- rutile TaO₂ (P4₂/mnm): PBEsol unit cell dimension a 4.958 angstrom, c-axis lattice parameter 2.850 angstrom, D_calc 10.10 g/cm³, average nearest-neighbour interatomic distance 2.007 angstrom; vs measured: a = 4.709, c = 3.065 Å (tetragonal), density 10 g/cm³ (tetragonal, 298 K)
- Ni₃Pt (Pm3̄m), in the Ni₃Fe lattice: r2SCAN magnetic moment per atom 0.67 μ_B/atom; vs measured: unstrained Ni3Pt (Cu3Au type (L1_2), ordered, Pm-3m): saturation moment per atom 0.38 μB (annealed, ordered; extrapolated to 0 K)
- Hg₂ZnTe₃ (C2), uniaxial [001] strain of +1%: PBE+D3(BJ) calculated minimum vertical band gap 0.796 eV
- HfTi₅N₆ (P3̄1m): MACE-MPA-0 (machine-learned potential) elastic stiffness c44 101.2 GPa
- ReGe₂ (I4/mmm): r2SCAN (remark: without LO-TO splitting) highest optical phonon frequency at Γ 256 cm^-1
- Mg6O5S (P2/m), -2.25% uniaxial strain along [010], other dimensions held: PBEsol calculated energy gap 1.76 eV
- TaRuCoPt (P4mm): MS2 (remark: doubtful) maximum site-projected spin moment 1.454 μ_B
- HfZr₂TiO₈ (P2/m), biaxial ε_∥ = -1%, (001) plane: r2SCAN longest Hf bond length in the first coordination shell 2.089 angstrom, lattice strain perpendicular to the (001) planes 1.249 %
- Cr2AlNbSe6 (R3), +1.5% biaxial strain in the (0001) plane, other dimensions held: PBE D(E) averaged from about 0.2 eV below to about 0.2 eV above E_F 0.328 states/eV per atom, near-E_F spin polarization -52.80 %, maximum site-projected spin moment 3.145 μ_B
- Al₄Te₂SeS, 2D slab: HSE06@PBE calculated minimum vertical band gap 2.054 eV
- TiMoS₂Se₂ (P3m1): PBE+D3(BJ) V/N 19.0 Å^3/atom
- Rb₂Ge₂Br₃I₃ (Cm): LAK (remark: doubtful: it includes the strain energy of another functional's geometry) enthalpy of formation -1.13 eV/atom
- RuNiGe4 (R-3m), +1% uniaxial strain along [11-20]: PBE D(E) averaged from about 0.2 eV below to about 0.2 eV above E_F 0.478 states/eV per atom, energy relative to the unstrained structure 0.295 meV per atom, uniaxial stress σ (positive in tension) 0.516 GPa
- Ga₅As₄Sb (Cm): GFN1-xTB (tight binding) Voigt–Reuss–Hill shear modulus 27.87 GPa, polycrystalline Young's modulus (Hill) 71.67 GPa, ν_VRH 0.286, hardness (Vickers, empirical estimate) 4.209 GPa, longitudinal sound velocity v_l (polycrystalline) 4.261 km s⁻¹, S-wave velocity of the polycrystalline material 2.334 km s⁻¹
- Rb₂Mg₂SbBi (P4mm), uniaxial [001] strain of -2%: PBE (remark: without LO-TO splitting) highest optical phonon frequency at Γ 243 cm^-1
- SiO₂ (P6₂22), biaxial ε_∥ = +1.6%, (112̄0) plane: Tersoff (force field) energy relative to the unstrained structure 3.420 meV per atom, ⟨σ_∥⟩ (tension positive) 2.402 GPa
- Sc2TlBi3 (P-6m2): PET-OMat-S (machine-learned potential) B_0 33 GPa
- Li₈BaSrB₄O₁₂ (Cmmm): MACE-MPA-0 (machine-learned potential) Voigt–Reuss–Hill shear modulus 29.79 GPa, polycrystalline Young's modulus (Hill) 77.63 GPa, ν_VRH 0.303, longitudinal sound velocity v_l (polycrystalline) 6.077 km s⁻¹, S-wave velocity of the polycrystalline material 3.230 km s⁻¹, Debye temperature derived from elastic moduli 475.6 K
- orthorhombic ZnSiN₂ (Pna2₁), at 5 gigapascals: r2SCAN unit cell dimension a 5.198 angstrom, b-axis length 6.209 angstrom, c-axis lattice parameter 4.990 angstrom, D_calc 5.009 g/cm³, average nearest-neighbour interatomic distance 1.801 angstrom, shortest Zn nearest-neighbour distance 2.013 angstrom; vs measured: ZnSiN2 (Pna21): a = 5.246, b = 6.28, c = 5.022 Å (powder XRD, on the paper's own axes)
- Cu₂GaAlO₄ (C2/m): PBEsol+U V/N 10.4 Å^3/atom
- HfZrSi₂O₈ (Pmmm): r2SCAN enthalpy of formation -3.04 eV/atom
- Sb₄S₂TeSeI₄ (Pm), +3.6% [010]/[100] shear strain: PBEsol calculated minimum vertical band gap 1.061 eV
- Hf₄PtZn (C2/m): SevenNet-l3i5 (machine-learned potential) enthalpy of formation -0.48 eV/atom
- paraelectric LiNbO3 (R-3c): PBEsol calculated minimum vertical band gap 2.646 eV; vs measured: LiNbO3 (R3c): smallest direct gap 4.3 eV (single crystal, 298 K, direct transition)
- TiSi₂NbC₄ (P3m1), biaxial ε_∥ = -1.6%, (0001) plane: PBE calculated energy gap 0.00 eV
- Ca₂SbPO₆ (Fm3̄m): PBE softest optical mode frequency at q = 0 (negative if unstable) -203.8 cm^-1
- HfTaSi (Ima2): WC D(E) averaged from about 0.2 eV below to about 0.2 eV above E_F 0.537 states/eV per atom
- MgSnSTe (P4/mmm), at 1 gigapascals: PET-OMat-S (machine-learned potential) V/N 25.6 Å^3/atom
- alpha-GeTe (R3m), at 6 gigapascals: PBEsol0 calculated minimum vertical band gap 0.979 eV
- CoAuSb4 (C2/m): rev-vdW-DF2 enthalpy of formation 0.12 eV/atom
- LaLuAl₂O₆ (I4̄2m): r²SCAN+D3(BJ) hole eff. mass (directional harmonic avg.) 1.136 m0
- HfZrMo₂N₄ (Pmm2): SevenNet-0 (machine-learned potential) Voigt–Reuss–Hill shear modulus 90.52 GPa, polycrystalline Young's modulus (Hill) 246.8 GPa, ν_VRH 0.363, longitudinal sound velocity v_l (polycrystalline) 6.599 km s⁻¹, S-wave velocity of the polycrystalline material 3.058 km s⁻¹, Debye temperature derived from elastic moduli 459.7 K